DFT results

- L12 FePd3 (Pm-3m): AM05 magnetic moment 1.09 Bohr magnetons per atom [lab value: saturation moment per atom = 1.147 μB (experimental moment per unit cell)]